PBEsol gives zirconium disulphide in Pca21, No. 29 a volume of 19 Å³ per atom. r2SCAN gives the indium aluminum nitride In2AlN3 in P3m1, No. 156 (-1.5% axial strain along [0001] at fixed cross-section) an energy relative to the unstrained cell of 3.445 meV/atom and a uniaxial stress, positive in tension of -5.028 GPa. r2SCAN gives Co4P4Se3S in R3, No. 146 a static permittivity of 23. As measured, unstrained Al4C3 (R-3m) has a band gap of 2.3 eV (single crystal, optical absorption). HSE06 predicts that rhombohedral tetraaluminium tricarbide (+1.12% shear deformation between [1-100] and [0001]) has a calculated band gap of 2.2 eV.